## Na3LaO3 in #221
r2SCAN results
volume: 16.4 Å³/atom

## Y3Mn5O12 in #6
r2SCAN results
volume: 11.8 Å³/atom

## BaMg2Si2 in #139
r2SCAN results
volume: 23.8 Å³/atom
experimental value: volume 23.98 Å³/atom (diffraction)

## Tl6PtI4 in #229
r2SCAN+rVV10 results
volume: 40.2 Å³/atom

## KLaHf2O6 in #155
r2SCAN results
volume: 13.7 Å³/atom

## La2PtSi3 in #44
r2SCAN results
volume: 21.9 Å³/atom

## Rb2FeI4 in #4
r2SCAN results
volume: 45.2 Å³/atom

## SrLa3Co2O8 in Cm
PBE+U results
volume: 13.6 Å³/atom

## monoclinic NaNiO2
PBE results
volume: 10.2 Å³/atom
experimental value: volume 9.98 Å³/atom (diffraction)

## NaAuF4 in #140
HSE06 results
volume: 14.4 Å³/atom
experimental value: volume 13.90 Å³/atom (diffraction)

## Pd3S4Cl2 in #12
rev-vdW-DF2 results
volume: 20.4 Å³/atom

## Li5Cu9S9 in #156
PBEsol results
volume: 14.9 Å³/atom

## Ba2TiNbO6 in Fm-3m
PBE results
volume: 13.5 Å³/atom

## Pb2MgF6 in #14
HSE06 results
volume: 14.4 Å³/atom

## Sm4O4BrCl3 in P4mm
PBE results
volume: 18.9 Å³/atom

## ZrNbP in #62
PBE results
volume: 17.1 Å³/atom
experimental value: volume 17.08 Å³/atom (diffraction)

## V2Se2S in #12
r2SCAN results
volume: 18.7 Å³/atom

## Li6Ca3Mg2O8 in #166
r2SCAN results
volume: 10.1 Å³/atom

## Hg3Te2Se in #9
r2SCAN+rVV10 results
volume: 32.7 Å³/atom

## Y5RhSi4 in P21/m
r2SCAN results
volume: 21.8 Å³/atom

## Zr5Os3C in #129
r2SCAN results
volume: 17.2 Å³/atom

## CoRuBe2 in Fm-3m
r2SCAN results
volume: 9.9 Å³/atom

## La3NbSb5 in #193
r2SCAN+rVV10 results
volume: 27.6 Å³/atom

## LiRhSiO4 in #91
PBEsol results
volume: 9.6 Å³/atom